DFT results

Crystal & Symmetry & Case & Theory & Theoretical minimum vertical band gap [eV] & measured \\
\hline
monoclinic ordered Sc$_2$Se$_{0.5}$Te$_{2.5}$ & Cm & - & HSEsol & 0.984 & - \\
rhombohedral BiSbSeTe$_2$ & R3m & ultrathin sheet, 3L & optB88-vdW & 0.216 & - \\
rhombohedral ordered AlP$_{0.2}$As$_{0.8}$(11-20) & R3m & 8.0-Å-thick slab & PBE+D3 & 1.471 & - \\
AlN & F-43m & (110) surface, 7.7 Å film & DFT-r2SCAN & 3.300 & AlN (F-43m): smallest direct gap 5.93 eV (film, spectroscopic ellipsometry) \\